{"compound": "β-TiPt", "method": "r²SCAN", "atomic volume [A^3/atom]": 15.8, "observed": "volume 16.26 Å³/atom (diffraction)"}
{"compound": "Cs3Sn2(SO4)2Cl3", "space_group": "C2/m, monoclinic", "method": "r²SCAN", "atomic volume [A^3/atom]": 23.8}
{"compound": "Li4Pa3PuS8", "space_group": "R-3m, rhombohedral", "method": "r²SCAN", "atomic volume [A^3/atom]": 20.8}
{"compound": "Zr3Pd4As4", "space_group": "Pm", "method": "r²SCAN", "atomic volume [A^3/atom]": 18.2}
{"compound": "Rb6AlAs3", "space_group": "P21/m, monoclinic", "method": "r2SCAN+rVV10", "atomic volume [A^3/atom]": 33.8}
{"compound": "Cr2Rh9Pd", "space_group": "P4/mmm, tetragonal", "method": "r²SCAN", "atomic volume [A^3/atom]": 13.7}
{"compound": "Hf4GeC3", "space_group": "P63/mmc, hexagonal", "method": "r²SCAN", "atomic volume [A^3/atom]": 14.2}
{"compound": "PbSmCuSe3", "space_group": "Cmcm", "method": "r2SCAN+rVV10", "atomic volume [A^3/atom]": 24.5}
{"compound": "laurionite-type lead hydroxyiodide", "method": "r²SCAN", "atomic volume [A^3/atom]": 22.1, "observed": "volume 21.56 Å³/atom (diffraction)"}
{"compound": "SrTbCuTe3", "space_group": "Cmcm, orthorhombic", "method": "r2SCAN+rVV10", "atomic volume [A^3/atom]": 29.4}
{"compound": "C13H16N2O2S", "space_group": "P-1", "method": "r2SCAN+rVV10", "atomic volume [A^3/atom]": 9.1}
{"compound": "Sr6N3I2Cl", "space_group": "P-3m1, trigonal", "method": "r2SCAN+rVV10", "atomic volume [A^3/atom]": 25.3}